DFT results

Within PBEsol, tetragonal ordered Cu2Sb0.5As0.5 (P4mm) (-2% uniaxial strain along [100]) is found to have a volume of 14.7 Å³/atom.

rhombohedral AgIn2 (R3m) (at 1.5 GPa) was studied in PBE, where its volume equals 23.0 Å³/atom. When AgIn2 (I4/mcm) at ambient pressure is measured, the volume is 22.17 Å³/atom (diffraction).

rhombohedral LAO (R-3c) (at 2 GPa) was studied in PBE, where its volume equals 11.1 Å³/atom. When LaAlO3 (R-3c) at ambient pressure is measured, the volume is 11.05 Å³/atom (diffraction).

hexagonal Ru3Si2 (P-6m2) was studied in LAK, where its volume equals 15.0 Å³/atom.

trigonal ZnMgSSe (P3m1) (at 1.5 GPa) was studied in PBE, where its volume equals 22.8 Å³/atom.

Within LDA, rock-salt ZrN (Fm-3m) is found to have a volume of 11.6 Å³/atom. In experiments on it, the volume is 11.99 Å³/atom (diffraction).

Within PET-OMAD-S (machine-learned potential), TiNbO4 (Cmmm) (-1% biaxial strain in the (100) plane) is found to have a volume of 10.8 Å³/atom.

monoclinic Ti2PtPdSi4 (Pm) (-2.4% biaxial strain in the (100) plane) was studied in MACE-MPA-0 (machine-learned potential) (remark: doubtful: it relaxed to a cell whose proportions differ from the given one's by over 8%), where its volume equals 15.6 Å³/atom.